Simulation summary

With WC, we obtain for AlH3 [R-3c] (at 1.5 GPa) (remark: without LO-TO splitting) a top zone-centre optical mode of 1889 cm^-1.
Calculations on TiSrO2Se [Pmm2] with DFT-PBE yield a CBM effective mass of 0.47 m_e.
With PBE+D3(BJ), we obtain for ordered InSe0.75S0.25 [P3m1] a mh* (harmonic average over directions) of 0.159 m_e.
Calculations on a sheet of SnGeO2 (-1.2% uniaxial strain along a shortest lattice vector) with DFT-PBE yield a VBM depth below vacuum of 5.4 eV.
With DFT-PBE, we obtain for AuInAl [F-43m] (remark: without LO-TO splitting) a top zone-centre optical mode of 180 cm^-1.
Calculations on WZrCu2O6 [R-3] with PET-MAD-S 1.6 (machine-learned potential) (remark: without LO-TO splitting) yield a top zone-centre optical mode of 806 cm^-1.
Calculations on NbTaCN [Pm] (-1% biaxial strain in the (001) plane) with DFT-PBEsol yield a calculated energy band gap of 0.0 eV.
With DFT-PBEsol, we obtain for Zn3BeS4 [R3m] a lattice parameter a of 3.701 angstrom, a unit-cell parameter c of 36.38 angstrom, a ρ of 3.849 g cm⁻³ and an average nearest-neighbor distance of 2.233 angstrom.
Calculations on TaWCr2P4 [Amm2] with rSCAN yield a calculated energy band gap of 0.0 eV.
With PBE+SOC, we obtain for HfC [Fm-3m] (on the lattice of TaC) a Poisson's ratio νH in the Hill approximation of 0.231, a longitudinal sound velocity vl (polycrystalline) of 6.898 km s⁻¹, a transverse elastic wave velocity in the polycrystal of 4.078 km s⁻¹ and a ΘD (elastic) of 601.3 K. Experiment gives unstrained HfC (NaCl type, Fm-3m) a Debye temperature of 549 K (calorimetric). Experiment gives unstrained HfC (cubic, Fm-3m) a Poisson's ratio of 0.18.
Calculations on ZnSO4 [F-43m] with r2SCAN+rVV10 yield a CBM effective mass of 0.52 m_e.
With DFT-HSE06, we obtain for Ti2YKO6 [Amm2] a calculated direct band gap of 4.325 eV.
With DFT-r2SCAN, we obtain for GeSi2O6 [C222] (+1% uniaxial strain along [001], other dimensions held) an average nearest-neighbor distance of 1.626 angstrom, a shortest bond length from Ge to its first coordination sphere of 1.730 angstrom and a longest Ge–neighbour distance in the first coordination sphere of 1.730 angstrom.
Calculations on LiLaNi2F8 [I422] with PBE+U yield a magnetic moment per atom of 0.3 μ_B/atom.
With DFT-PBEsol, we obtain for L12 Fe3Ga [Pm-3m] (spins ferromagnetic) a lattice parameter a of 3.618 angstrom, a ρ of 8.321 g cm⁻³ and an average nearest-neighbor distance of 2.558 angstrom. Experiment gives Fe3Ga (Pm-3m) a = 3.701 Å (diffraction).
Calculations on HfGeO4 [I41/a] with SevenNet-0 (machine-learned potential) yield a mean atomic volume of 11 Å³ per atom. In experiments on HfGeO4 (I41/a), the volume is 10.34 Å³/atom (diffraction).
With rigid-ion Morse (force field), we obtain for Ti2SrBaO6 [P4mm] (-1.2% uniaxial strain along [100]) (remark: without LO-TO splitting) a top zone-centre optical mode of 698 cm^-1.
Calculations on VWS4 [Cmmm] with DFT-PBE yield an E_form of -0.6 eV per atom.
With PET-OMat-S (machine-learned potential), we obtain for SnSi7 [Pm] (+1.5% biaxial strain in the (100) plane) an E_strained − E_unstrained of 5.586 meV per atom and a half-trace of the in-plane stress tensor (compression negative) of 2.651 GPa.
Calculations on ordered Zr0.5Ti0.5Sn [Pmn21] (-1.5% biaxial strain in the (010) plane) with DFT-r2SCAN yield a longest Zr–neighbour distance in the first coordination sphere of 3.260 angstrom and an out-of-plane strain normal to (010) of 2.045 %.
Calculations on Pb2SnTiO6 [Pmm2] (+0.8% biaxial strain in the (001) plane) with DFT-PBE yield an E_strained − E_unstrained of 0.878 meV per atom and a half-trace of the in-plane stress tensor (compression negative) of 1.093 GPa.
Calculations on Zn2Zr [Fd-3m] (on the lattice of TaZn2) with DFT-PBE yield a frequency of the lowest Γ-point optical mode (negative values denote imaginary frequencies) of 120.5 cm^-1.
With TPSS, we obtain for NiCo2Mn [Pmma] (+2% uniaxial strain along [010]) a magnetic moment per atom of 1.7 μ_B/atom.
Calculations on ZnCoFe2 [P4/mmm] with PET-OMat-S (machine-learned potential) yield an E_form of 0.0 eV per atom.
With DFT-PBEsol, we obtain for a sheet of PtPdSe2S2 (+0.8% biaxial strain in its plane) (remark: doubtful: the cell may not be fully relaxed) a VBM depth below vacuum of 5.5 eV.
With WC, we obtain for Zn2CdMgTe4 [Cm] a calculated direct band gap of 1.123 eV.
Calculations on Mn4TaSc [P-6m2] with PET-OMat-S (machine-learned potential) yield a Voigt–Reuss–Hill shear modulus of 45.29 GPa, a Young's modulus (Voigt–Reuss–Hill average) of 124.7 GPa, a second-order elastic constant C11 of 234.2 GPa, a second-order elastic constant C12 of 155.5 GPa, a second-order elastic constant C13 of 125.0 GPa and a second-order elastic constant C33 of 236.7 GPa.
Calculations on HfRu2MoO8 [P2/m] with SevenNet-l3i5 (machine-learned potential) yield a mean atomic volume of 12 Å³ per atom.
Calculations on ordered Ta0.5Nb0.5S2 [P-6m2] (+0.8% biaxial strain in the (0001) plane) with rVV10 yield a mean atomic volume of 20 Å³ per atom.
With DFT-PBE, we obtain for IrCo2Ni [P3m1] (-0.5% uniaxial strain along [1-100]) a mean atomic volume of 12 Å³ per atom.
Calculations on SiC [P63/mmc] with optB86b-vdW (remark: doubtful: it includes the strain energy of another functional's geometry) yield an energy relative to the R3m phase of 6.22 meV per atom.
Calculations on YLaO3 [P3m1] with GW (G0W0@PBE) yield a calculated energy band gap of 5.6 eV.